- orthorhombic TiTaN (Cmmm), under +5.4% shear between [100] and [001]: WC+SOC density of electronic states g(E) within roughly 0.2 eV on either side of the Fermi level 0.564 states/eV per atom
- tetragonal FePt2Ni (P4/mmm), under 1.5 GPa: DFT-r2SCAN density of electronic states g(E) within roughly 0.2 eV on either side of the Fermi level 0.574 states/eV per atom, avg. Fermi velocity v_F 4.338 10⁵ m/s, spin polarisation near the Fermi level -53.57 %, maximum spin magnetic moment on a single atom 3.455 Bohr magnetons
- tetragonal Mo4FeCoB4 (P4/m), (110) plane strained biaxially by -2%: revPBE density of electronic states g(E) within roughly 0.2 eV on either side of the Fermi level 0.549 states/eV per atom, spin polarisation near the Fermi level -12.16 %, maximum spin magnetic moment on a single atom 1.837 Bohr magnetons
- hexagonal AgTiAl2 (P-6m2): DFT-PBEsol density of electronic states g(E) within roughly 0.2 eV on either side of the Fermi level 0.507 states/eV per atom, avg. Fermi velocity v_F 3.705 10⁵ m/s
- tetragonal EuPdAgAs2 (P4/nmm): WC (remark: doubtful) density of electronic states g(E) within roughly 0.2 eV on either side of the Fermi level 0.672 states/eV per atom, spin polarisation near the Fermi level 50.40 %
- InAl3N3As (P3m1): PBE+D3(BJ) density of electronic states g(E) within roughly 0.2 eV on either side of the Fermi level 0.112 states/eV per atom
- tetragonal MnCoPt6 (P4/mmm): DFT-PBEsol density of electronic states g(E) within roughly 0.2 eV on either side of the Fermi level 1.198 states/eV per atom, spin polarisation near the Fermi level -24.06 %, maximum spin magnetic moment on a single atom 3.691 Bohr magnetons
- monoclinic TaW2Mo (P2/m), +2.25% biaxial (001) strain at constant perpendicular cell length: DFT-PBE density of electronic states g(E) within roughly 0.2 eV on either side of the Fermi level 0.403 states/eV per atom, avg. Fermi velocity v_F 7.150 10⁵ m/s
- tetragonal Sr2TiBiO6 (P4/mmm), fixed Sr2TiNbO6 cell: optB88-vdW density of electronic states g(E) within roughly 0.2 eV on either side of the Fermi level 0.079 states/eV per atom
- trigonal VAsBr (P3m1), +1% axial strain in the [1-100] direction: optB88-vdW density of electronic states g(E) within roughly 0.2 eV on either side of the Fermi level 0.710 states/eV per atom, avg. Fermi velocity v_F 1.953 10⁵ m/s, spin polarisation near the Fermi level 32.84 %, maximum spin magnetic moment on a single atom 0.784 Bohr magnetons
- orthorhombic Cu3Sn (Pmmn): DFT-PBE density of electronic states g(E) within roughly 0.2 eV on either side of the Fermi level 0.283 states/eV per atom
- θ-Al2Cu: LDA (VWN) density of electronic states g(E) within roughly 0.2 eV on either side of the Fermi level 0.348 states/eV per atom
- rock-salt yttrium monosulfide: DFT (LDA) density of electronic states g(E) within roughly 0.2 eV on either side of the Fermi level 0.434 states/eV per atom, avg. Fermi velocity v_F 9.169 10⁵ m/s
- orthorhombic PtAuSn8 (C222): DFT-PBE density of electronic states g(E) within roughly 0.2 eV on either side of the Fermi level 0.417 states/eV per atom, shear modulus (VRH average) 21.26 GPa, Young's modulus E in the Hill approximation 56.41 GPa
- hexagonal TaAsI (P-6m2): PBE+D3(BJ) density of electronic states g(E) within roughly 0.2 eV on either side of the Fermi level 0.521 states/eV per atom
- hexagonal YNi5 (P6/mmm), (0001) plane strained biaxially by +1%: WC density of electronic states g(E) within roughly 0.2 eV on either side of the Fermi level 1.050 states/eV per atom, spin polarisation near the Fermi level -19.97 %, maximum spin magnetic moment on a single atom 0.342 Bohr magnetons
- GaB2N2Sb (Cm), on the lattice of AlB2N2Sb: DFT (LDA) (remark: doubtful) density of electronic states g(E) within roughly 0.2 eV on either side of the Fermi level 0.123 states/eV per atom
- hexagonal IrAgGa6 (P-6m2), under 2 GPa: SCAN density of electronic states g(E) within roughly 0.2 eV on either side of the Fermi level 0.353 states/eV per atom
- hexagonal TlCuAl2O4 (P-6m2): LAK density of electronic states g(E) within roughly 0.2 eV on either side of the Fermi level 0.128 states/eV per atom, spin polarisation near the Fermi level -65.44 %, maximum spin magnetic moment on a single atom 0.199 Bohr magnetons
- tetragonal CeLaTa2Te2 (P4mm): DFT-r2SCAN density of electronic states g(E) within roughly 0.2 eV on either side of the Fermi level 1.386 states/eV per atom
- hexagonal WSiC2 (P63mc): DFT (LDA) density of electronic states g(E) within roughly 0.2 eV on either side of the Fermi level 0.478 states/eV per atom
- orthorhombic GaAlNSb (Pmm2): DFT-PBE density of electronic states g(E) within roughly 0.2 eV on either side of the Fermi level 0.312 states/eV per atom, avg. Fermi velocity v_F 7.315 10⁵ m/s
- eta carbide (Fe2C), (100) plane strained biaxially by -1.5%: DFT-PBEsol density of electronic states g(E) within roughly 0.2 eV on either side of the Fermi level 0.828 states/eV per atom, spin polarisation near the Fermi level -50.49 %, maximum spin magnetic moment on a single atom 1.519 Bohr magnetons, mean in-plane stress (negative in compression) -4.867 GPa
- orthorhombic ordered NbAs0.25P0.75 (Pmm2), -0.75% axial strain in the [010] direction: DFT-PBEsol (remark: doubtful) density of electronic states g(E) within roughly 0.2 eV on either side of the Fermi level 0.132 states/eV per atom
- Cs2AuPI6 (P4/mmm): DFT (LDA) (remark: doubtful) density of electronic states g(E) within roughly 0.2 eV on either side of the Fermi level 0.316 states/eV per atom
- hexagonal ScGaP (P-62m): DFT-PBEsol density of electronic states g(E) within roughly 0.2 eV on either side of the Fermi level 0.388 states/eV per atom
- nickel (Ni): SCAN density of electronic states g(E) within roughly 0.2 eV on either side of the Fermi level 1.181 states/eV per atom, avg. Fermi velocity v_F 3.640 10⁵ m/s, spin polarisation near the Fermi level -76.26 %, maximum spin magnetic moment on a single atom 0.762 Bohr magnetons; vs observed: ordered moment 0.62 μB (for Ni, neutron scattering)
- rock-salt hafnium mononitride, fixed ScN cell: DFT-PBEsol density of electronic states g(E) within roughly 0.2 eV on either side of the Fermi level 0.294 states/eV per atom, avg. Fermi velocity v_F 11.20 10⁵ m/s, shear modulus (VRH average) 174.4 GPa, Young's modulus E in the Hill approximation 440.4 GPa, elastic tensor component C12 119.6 GPa, elastic tensor component C44 124.4 GPa; vs observed: unstrained HfN (NaCl type, Fm-3m): Young's modulus 464 GPa; unstrained HfN (rock salt, Fm-3m): shear modulus 174 GPa, C12 119 GPa, C44 150 GPa
- TiAl2 (Cmmm), +1% uniaxial strain along [010]: DFT-PBE density of electronic states g(E) within roughly 0.2 eV on either side of the Fermi level 0.451 states/eV per atom, strain energy per atom 0.872 meV per atom, uniaxial stress (+ tensile, − compressive) 1.765 GPa
- rhombohedral Zr5C2N3 (R-3m), (0001) plane strained biaxially by -3%: DFT-r2SCAN density of electronic states g(E) within roughly 0.2 eV on either side of the Fermi level 0.241 states/eV per atom, strain energy per atom 39.05 meV per atom, mean in-plane stress (negative in compression) -17.06 GPa
- trigonal ScGe2GaSe5 (P3m1): DFT-PBEsol (remark: doubtful) density of electronic states g(E) within roughly 0.2 eV on either side of the Fermi level 0.091 states/eV per atom
- rhombohedral Ni2HfMnO6 (R3): DFT-PBE (remark: not the ground state) density of electronic states g(E) within roughly 0.2 eV on either side of the Fermi level 0.781 states/eV per atom, spin polarisation near the Fermi level -8.28 %, maximum spin magnetic moment on a single atom 1.301 Bohr magnetons